Simulation summary

Q: What does r²SCAN+rVV10 give for MgSi2Se5 (I-42d, No. 122)?
A: The net moment is 0.00 μB per atom.

Task: estimate the r2SCAN result for Mg2Al4Se7S (R3m).
Answer: shear modulus 16 GPa and Young's modulus 40 GPa

Q: What does r2SCAN give for CaSc2Ni (P4/nmm, No. 129)?
A: The volume is 25.6 Å³ per atom.

Task: estimate the r²SCAN+rVV10 result for Re(NH3)2O(OH)2·2H2O (C2/m, No. 12).
Answer: bulk modulus 42 GPa

Q: What does r2SCAN give for C15 NbCo2 (Fd-3m, No. 227)?
A: The density is 8.99 g/cm³, the energy above competing phases is 15 meV/atom, the cohesive energy is 5.36 eV/atom and the states at Fermi level is 0.69 per eV per atom.

Task: estimate the r²SCAN+U result for SnV2O5 (Cmcm, No. 63).
Answer: net moment 0.00 μB per atom

Task: estimate the r2SCAN result for TiCrSn4 (P6222, No. 180).
Answer: energy of formation -0.05 eV per atom

Q: What does r2SCAN give for Al3NbO6 (P1)?
A: The theoretical band gap is 1.90 eV.

Task: estimate the r2SCAN result for Nb5Tc3O23 (R3, No. 146).
Answer: net moment 0.00 μB per atom

Task: estimate the r²SCAN+rVV10 result for GeO2 (P41212, No. 92) (no spin).
Answer: volume 14.0 Å³ per atom
When GeO2 (P42/mnm) is measured, the volume is 9.21 Å³/atom (diffraction).

Task: estimate the r²SCAN+U result for LiMg2CoMn2O8 (P43212, No. 96).
Answer: net moment 0.43 μB per atom

Task: estimate the r2SCAN result for ZnGa2S4 (Imma, No. 74).
Answer: bulk modulus 91 GPa

Q: What does r²SCAN+U give for TiTcO4 (C2/m, No. 12)?
A: The net moment is 0.00 μB per atom.

Q: What does r2SCAN give for BaZn2S3 (P42/mnm, No. 136)?
A: The net moment is 0.00 μB per atom.

Q: What does r²SCAN+U give for Ca2MnOsO6 (P21/c, No. 14)?
A: The net moment per magnetic atom with spins free to turn is 0.00 μB.

Q: What does PBEsol give for a LaCo9Si4(001) slab (I4/mcm, No. 140)?
A: The work function is 3.52 eV.

Q: What does r2SCAN give for FeN (P42/mmc, No. 131)?
A: The net moment is 0.00 μB per atom.

Q: What does HSE06 give for TiGeO4 (I41/a, No. 88)?
A: The theoretical band gap is 4.31 eV.

Q: What does r2SCAN give for PrThCo2C2 (P-4m2, No. 115)?
A: The density is 8.45 g/cm³ and the states at Fermi level is 0.553 per eV per atom.

Task: estimate the r²SCAN+DMFT at 600 K with a fixed double counting result for Mn2VGe (Fm-3m) (double counting: fixed, bands: r2scan, kelvin: 600).
Answer: magnetic ions' share of the states at the poorer edge of the gap by DMFT, taken as 0 if there is no gap or a wide band sets it 0.00 %

Q: What does r²SCAN+U give for Cu3NiO4 (P4/mmm)?
A: The density is 6.72 g/cm³, the energy above competing phases is 135 meV/atom and the states at Fermi level is 0.18 per eV per atom.

Task: estimate the r2SCAN result for ZrTi5C3 (C2/m, No. 12).
Answer: volume 13.8 Å³ per atom

Q: What does HSE06 give for Ir(NO2)3 (R-3, No. 148)?
A: The theoretical band gap is 3.30 eV.

Task: estimate the r2SCAN result for AlB8 (Pm, No. 6).
Answer: energy above competing phases 21 meV/atom, cohesive energy 5.92 eV/atom and states at Fermi level 0.07 per eV per atom